Calculated properties

Calculations on intermetallic SrCu$_{5}$Ga$_{7}$ (space group Imm2, #44) with r²SCAN yield a resistivity times mean free path along worst axis of 16.8 ×10⁻¹⁶ Ω m².
Calculations on C$_{12}$H$_{10}$O$_{2}$ (space group P$\bar{1}$, #2) with r2SCAN+rVV10 yield a volume of 8.6 Å³ per atom. As measured, C12H10O2 (P-1) has a volume of 9.57 Å³/atom (100 K, diffraction).
With r²SCAN, we obtain for intermetallic Ca$_{2}$MgGa$_{3}$Al$_{4}$ (space group P$\bar{4}$m2, #115) a colour CIELAB (L*) of 81, a colour CIELAB (a*) of 1, a colour CIELAB (b*) of -2 and a colour CIELAB (C*) of 2.
Calculations on the manganese uranium telluride MnUTe$_{3}$ (space group Cmcm, #63) with r2SCAN+rVV10 yield a calculated band gap of 0.00 eV.